First-principles data

Formula  Symmetry  Case  lab value  Theory  Result
tetragonal scheelite BiVO4  -  -  a = 5.147, c = 11.722 Å (tetragonal scheelite type)  optB86b-vdW  lattice constant a 5.134 Å; lattice constant c 11.661 Å
cotunnite-type PbBr2  -  geometry from r2SCAN plus rVV10 nonlocal correlation  band gap 4.1 eV (8 K, two-photon excitation spectroscopy)  QSGW with the vertex  calculated band gap 5.24 eV
cubic GaSb  -  geometry from r2SCAN plus rVV10 nonlocal correlation  band gap 0.73 eV (zincblende, 300 K)  G0W0@r2SCAN  calculated least direct gap 0.92 eV
BaGd2ZnO5  Pnma, orthorhombic  -  -  DFT-PBEsol  formation energy -2.91 eV per atom